First-principles data

At the r2SCAN level, Cu2InScO4 (space group P2/m, no. 10) (remark: without LO-TO splitting) shows a top optical phonon of 681 cm-1. According to PBEsol, Ti3VAl2N2 (space group P3m1) has a phonon-limited resistivity at 300 K of 28.2 μΩ cm. At the BEEF-vdW level, MgSc2SiO6 (space group R-3, no. 148) shows a volume of 10.2 Å³/atom. At the HSE06 level, Cr4N (space group Cmmm) (remark: doubtful: it relaxed to a cell whose proportions differ from the given one's by over 8%) shows a calculated band gap of 0.00 eV. At the PBEsol level, Ca2AgAu (space group Fm-3m) (remark: without LO-TO splitting) shows a top optical phonon of 205 cm-1. At the HSE06 level, CuSnF6 (space group P-1, no. 2) (-1.5% [010] uniaxial strain) shows a longest distance from Cu to its first shell of neighbours of 1.939 Å and a mean transverse strain of 0.072 %. According to HSE06, BaCa2O3 (space group Immm) has a calculated smallest direct gap of 4.225 eV. At the r2SCAN level, rhombohedral barium bismuthate (remark: doubtful: the cell's symmetry or starting geometry may have kept it from a lower structure; without LO-TO splitting) shows a top optical phonon of 518 cm-1. When BaBiO3 (monoclinic distorted perovskite, C2/m) is measured, the highest zone-centre phonon is 570 cm⁻¹ (Raman scattering). At the PBEsol level, HfTiC (space group Pmn21, no. 31) (remark: without LO-TO splitting) shows a top optical phonon of 650 cm-1. According to r2SCAN, ScTiN (space group P3m1) has a resistivity times mean free path, ρλ (in the basal plane) of 13.28 10⁻¹⁶ Ω m² and a resistivity times mean free path, ρλ (along c) of 22.72 10⁻¹⁶ Ω m². According to TASK, ordered AlTe0.75Se0.25At (space group P1, no. 1) (2 GPa) has a calculated smallest direct gap of 2.343 eV. According to PBEsol, Ti2AgAl3 (space group P3m1, no. 156) (remark: without LO-TO splitting) has a top optical phonon of 329 cm-1.